[PBEsol] MgZn3O4 (Pm): volume = 11.8 A^3/atom
[PBE] rhombohedral ordered Sc0.8Al0.2N (R-3m): volume = 10.9 A^3/atom
[MACE-MPA-0 (machine-learned potential)] Ag2Al2SeS3 (C2): volume = 22.7 A^3/atom
[PBEsol] rhombohedral ordered Ga1.5Al0.5O3 (R3): volume = 9.4 A^3/atom
[PBE+D3(BJ)] monoclinic MoReS4 (Pm): volume = 17.0 A^3/atom
[PBEsol+D3(BJ)] tetragonal ordered Rb0.5Na0.5H (P4/mmm): volume = 19.9 A^3/atom
[PBEsol] tetragonal CsAgF3 (I4/mcm): volume = 17.3 A^3/atom [experimental value: volume = 17.94 Å³/atom (diffraction)]
[PBE] triclinic ordered W0.5Mo0.5Al3 (P-1): volume = 15.3 A^3/atom
[MACE-MPA-0+D3(BJ) (machine-learned potential)] Ga5P4As (Cm): volume = 20.7 A^3/atom
[PET-OMat-S (machine-learned potential)] hexagonal BaFe2Al9 (P6/mmm): volume = 18.4 A^3/atom
[PET-MAD-S 1.6 (machine-learned potential)] tetragonal ordered Sr0.5Ca0.5TiO3 (I-42m): volume = 11.5 A^3/atom
[PBE] tetragonal Ni2B (I4/mcm): volume = 8.8 A^3/atom [experimental value: volume = 8.82 Å³/atom (diffraction)]